r2SCAN+U gives AlFe3Li4O8 (space group No. 166) a maximum magnetic moment on an individual atom of 3.99 μ_B, a saturation magnetisation μ_0M_s of 0.00 T and an energy of the lowest non-ferromagnetic order relative to the ferromagnetic state of -7.2 meV per magnetic atom.

DFT (r2SCAN) gives AlTh (space group No. 62) (remark: the magnetic order is undecided) a maximum magnetic moment on an individual atom of 0.14 μ_B, a saturation magnetisation μ_0M_s of 0.10 T, an unsigned degree of spin polarisation at EF of 24 % and an energy of the lowest non-ferromagnetic order relative to the ferromagnetic state of 4 meV per magnetic atom.

DFT (r2SCAN) predicts that MnGe (space group P63/mmc) has a maximum magnetic moment on an individual atom of 3.31 μ_B, a saturation magnetisation μ_0M_s of 1.10 T, an unsigned degree of spin polarisation at EF of 25 % and an energy of the lowest non-ferromagnetic order relative to the ferromagnetic state of 26 meV per magnetic atom. Experimentally, MnGe (B20, P213) has an ordered moment of 1.81 μB (for Mn, neutron powder diffraction) and a saturation moment per atom of 0.95 μB (in a saturating field, 5 K, approximate; field-induced technical saturation above about 13 T, helimagnet, magnetization curves).

DFT-PBE gives RbGd2AsS2 (space group P-3m1) a maximum magnetic moment on an individual atom of 6.89 μ_B, a saturation magnetisation μ_0M_s of 0.00 T and an energy of the lowest non-ferromagnetic order relative to the ferromagnetic state of -7 meV per magnetic atom.

r2SCAN+U+rVV10 gives MoOsBr6 (space group No. 25) a maximum magnetic moment on an individual atom of 2.18 μ_B and a saturation magnetisation μ_0M_s of 0.00 T.

DFT (r2SCAN) gives Mn3Na2KAs3 (space group No. 129) a maximum magnetic moment on an individual atom of 4.01 μ_B, a saturation magnetisation μ_0M_s of 0.00 T and an energy of the lowest non-ferromagnetic order relative to the ferromagnetic state of -433 meV per magnetic atom.

DFT (r2SCAN) gives Pd2PtCu (space group P4/nmm) (remark: the magnetic order is undecided) a maximum magnetic moment on an individual atom of 0.19 μ_B, a saturation magnetisation μ_0M_s of 0.11 T, an unsigned degree of spin polarisation at EF of 33 % and an energy of the lowest non-ferromagnetic order relative to the ferromagnetic state of 0.9 meV per magnetic atom.

DFT (r2SCAN) predicts that Pa3Mn2 (space group P-1) has a maximum magnetic moment on an individual atom of 2.81 μ_B, a saturation magnetisation μ_0M_s of 0.15 T and an unsigned degree of spin polarisation at EF of 10 %.

DFT (r2SCAN) predicts that Cu2MnSiTe4 (space group Pmn21) has a maximum magnetic moment on an individual atom of 4.35 μ_B, a saturation magnetisation μ_0M_s of 0.00 T and an energy of the lowest non-ferromagnetic order relative to the ferromagnetic state of -5 meV per magnetic atom.

DFT (r2SCAN) gives Ni2Fe6C (space group No. 225) a maximum magnetic moment on an individual atom of 2.50 μ_B, a saturation magnetisation μ_0M_s of 1.98 T, an unsigned degree of spin polarisation at EF of 54 % and an energy of the lowest non-ferromagnetic order relative to the ferromagnetic state of 126 meV per magnetic atom.

DFT (r2SCAN) predicts that Ba2TaMoO6 (space group P-3m1) has a maximum magnetic moment on an individual atom of 1.49 μ_B, a saturation magnetisation μ_0M_s of 0.00 T and an energy of the lowest non-ferromagnetic order relative to the ferromagnetic state of -101 meV per magnetic atom.

r2SCAN+U predicts that TcFeO3 (space group No. 62) has a maximum magnetic moment on an individual atom of 3.39 μ_B, a saturation magnetisation μ_0M_s of 0.00 T and an energy of the lowest non-ferromagnetic order relative to the ferromagnetic state of -129 meV per magnetic atom.